tetragonal YSc2AlN4 (space group I4/mmm) | GGA-PBEsol (remark: without LO-TO splitting) | top optical phonon 538 cm-1
monoclinic ordered Ge0.5Si0.5O2 (space group C2) | GGA-PBEsol | hole mass (harmonic mean over directions) 4.546 m_e
Al2O3 (space group R3m), -2% biaxial strain in the (0001) plane | rigid-ion Morse (force field) | volume 8.6 Å³/atom; vs measured: unstrained Al2O3 (R-3c): volume 8.50 Å³/atom (diffraction)
orthorhombic Mn2NiHgAl4 (space group Pmmm) | DFT-LDA | calculated band gap 0.00 eV
triclinic NaCrMn3O8 (space group P-1) | r²SCAN | largest spin moment on one atom 2.856 μB
Ba3AsPO8 (space group R3m), +4.5% uniaxial strain along [0001] | GGA-PBE | hole mass (harmonic mean over directions) 3.022 m_e | energy relative to the unstrained cell 8.284 meV/atom | uniaxial stress, positive in tension 3.663 GPa
orthorhombic ordered Sn0.1875Si0.3125Ge0.5 (space group Pmm2) | PET-MAD-S 1.6 (machine-learned potential) (remark: without LO-TO splitting) | top optical phonon 387 cm-1
rhombohedral Pb2SnTiO6 (space group R3m) | PBE+rVV10L (remark: doubtful: it includes the strain energy of another functional's geometry) | energy of formation -1.96 eV/atom
rhombohedral Y2Ni3PCl (space group R3m), +1% uniaxial strain along [0001] | GGA-PBE | lattice constant a 5.309 Å | lattice constant c 15.19 Å | density 5.647 g/cm³ | mean distance to the nearest neighbour 2.394 Å | shortest distance from Y to its first shell of neighbours 2.711 Å | longest distance from Y to its first shell of neighbours 3.180 Å
Cu (space group Fm-3m) | GGA-PBE | density of states within about 0.2 eV of the Fermi level 0.306 states/eV per atom | mean Fermi velocity 10.79 10⁵ m/s | shear modulus (Hill average) 53.23 GPa | Young's modulus (Hill average) 142.8 GPa | elastic constant C11 186.4 GPa | elastic constant C44 82.76 GPa; vs measured: shear modulus 48.3 GPa (293 K, isotropic aggregate), Young's modulus 130 GPa (soft), C11 168 GPa (single crystal, 300 K), C44 75 GPa (single crystal, 300 K)
NiMnO3 (space group R3) | GGA-PBEsol | hole mass (harmonic mean over directions) 2.467 m_e | largest spin moment on one atom 2.771 μB; vs measured: NiMnO3 (R-3): ordered moment 2.2 μB (for Mn, neutron diffraction)
trigonal Ti4Mo2BN (space group P-3m1), on the lattice of Zr4Mo2BN | GGA-PBE | mean distance to the nearest neighbour 2.441 Å | mean distance from the Ti site to its 3 nearest neighbours 2.249 Å
thiogallate-type CdAl2S4, at 6 GPa | GGA-PBEsol | change in volume -10.84 %
Ga2NP (space group P3m1) | PET-OMat-S (machine-learned potential) (remark: without LO-TO splitting) | top optical phonon 532 cm-1
tetragonal HfZr2GeO8 (space group P-4m2), at 16 GPa | GGA-PBE | lattice constant a 3.478 Å | lattice constant c 10.30 Å | density 7.482 g/cm³ | mean distance to the nearest neighbour 2.000 Å | mean distance from the Ge site to its 4 nearest neighbours 1.953 Å
Ag2WO4 (space group Fd-3m) | GGA-PBEsol | volume 14.2 Å³/atom